Simulation summary

Compound	Space group	Case	Method	Remark	net magnetic moment μ [μB/atom]	lab value
HgMnTe2	Cm, No. 8	on the lattice of CdMnTe2	WC	-	0.00	-
lithium manganese(III) oxide (LiMnO2)	P2/c, No. 13	at 6 GPa	PBE+U	-	0.00	-
hexagonal gadolinia	P-3m1, No. 164	-	PBEsol+U	-	2.80	-
Mn3CuAu2Sn2	Amm2, No. 38	-1% uniaxial strain along [100]	PBE	-	1.26	-
bismuth nickelate (BiNiO3)	R3c, No. 161	spins ferromagnetic	PBE	doubtful	0.10	-
NaCrSe2	R-3m, No. 166	-0.75% uniaxial strain along [1-100]	LDA	-	0.75	unstrained NaCrSe2 (R-3m): saturation moment per atom 0.75 μB (single crystal, in a saturating field, 2 K, SQUID magnetometry)
Li2CoMn3O8	R3m	-	PBEsol	-	0.43	-
nickel phosphorus trisulfide (NiPS3)	C2/m, No. 12	+1% uniaxial strain along [100]	PBE+D3(BJ)	-	0.00	-